Simulation summary

Within r2SCAN+rVV10, Mo3TiSe2Te6 (P3m1) is found to have a volume of 24.8 Å³ per atom.
When TiBaS3 (quasi-1D hexagonal, P63cm) is measured, the band gap is 0.28 eV (optical absorption). TiBaS3 (R-3c) was studied in TASK, where its theoretical band gap equals 0.45 eV.
Within r2SCAN, WTa3 (Pm-3n) is found to have a lattice constant a of 5.219 Å, a density of 16.98 g/cm³ and a mean distance to the nearest neighbour of 2.686 Å.
Within M06-SX, RbHS (Cmcm) is found to have a theoretical band gap of 4.21 eV.